Crystal & Symmetry & Case & Method & Remark & Result & observed \\
\hline
WNi2 & Immm & - & r2SCAN+rVV10 & - & formation energy from the elements -0.04 eV/atom & - \\
CuAgIn2Se2Te2 & P1 & - & PBEsol & without LO-TO splitting & top zone-centre optical mode 201 cm^-1 & - \\
Heusler Fe$_2$MnSi & - & (110) in-plane biaxial strain of +1.6%, no out-of-plane cell relaxation & PET-OMat-S (machine-learned potential) & - & lowest optical-branch frequency at the BZ center (negative for an imaginary mode) 240.7 cm^-1 & - \\
Sc3In2GaN6 & Amm2 & - & PBEsol & - & hole effective mass (harmonic mean over directions) 0.620 m₀ & - \\
tetragonal Co$_2$LiP$_2$ & I4/mmm & - & PBEsol & - & formation energy from the elements -0.74 eV/atom & - \\
tetragonal Ru$_4$MoY$_3$ & P4/mmm & - & PET-OMat-S (machine-learned potential) & - & G$_H$ 48.76 GPa; Hill-averaged Young's modulus 130.0 GPa; c$_{11}$ 223.7 GPa; c$_{12}$ 91.46 GPa; c$_{13}$ 84.55 GPa; c$_{33}$ 199.3 GPa & - \\
hexagonal Sn$_3$Zn$_2$Ba & P6/mmm & - & r2SCAN & doubtful & density of states within about 0.2 eV of the Fermi energy 0.335 states/eV per atom & - \\
monoclinic Pt$_2$RbKCs$_2$C$_4$ & Cm & (010) in-plane biaxial strain of -3%, no out-of-plane cell relaxation & PET-OMat-S (machine-learned potential) & without LO-TO splitting & top zone-centre optical mode 1911 cm^-1 & - \\
2H-tungsten(IV) sulfide & - & (0001)-plane biaxial strain: -0.75% & vdW-DF & - & theoretical energy band gap 1.24 eV & WS2 (layered van der Waals crystal, P63/mmc): band gap = 1.4 eV (300 K, ionic liquid-gated ambipolar transistor transfer curves) \\
Tl4H3F & I4/mmm & - & PBEsol & - & lowest optical-branch frequency at the BZ center (negative for an imaginary mode) -725.8 cm^-1 & - \\
monoclinic Co$_2$IrLa & C2/m & - & PBEsol & doubtful: it relaxed to a cell whose proportions differ from the given one's by over 8% & formation energy from the elements -0.19 eV/atom & - \\
trigonal NiLi$_2$O$_2$ & P$\bar{3}$m1 & - & HSE06 & - & largest on-site spin moment 1.725 μ_B & - \\
Co2PtNi & I4/mmm & -1% biaxial strain in the (100) plane & r2SCAN & - & c 7.389 Å; theoretical density 12.89 g/cc; average nearest-neighbor distance 2.546 Å; shortest bond length from Ni to its first coordination sphere 2.546 Å; longest Ni–X distance (X = first-shell neighbor) 2.599 Å; ε$_{zz}$ (z normal to the (100) plane) 1.446 % & - \\
tetragonal AgLa$_5$ & P4/mmm & - & r2SCAN+rVV10 & - & volume per atom 32.5 Å³/atom & - \\
rhombohedral ZnTi$_2$N & R$\bar{3}$m & - & PBEsol+DMFT & - & maximum PM-phase persistent d-shell moment 0.126 μ_B; maximum instantaneous local moment of a d shell 1.577 μ_B; m*/m$_{band}$ 1.188 & - \\
rhombohedral La$_2$O$_3$ (lanthanum sesquioxide) & R$\bar{3}$c & - & PBEsol & - & bulk modulus 106 GPa & La2O3 (P-3m1): bulk modulus = 113 GPa (powder, high-pressure equation of state) \\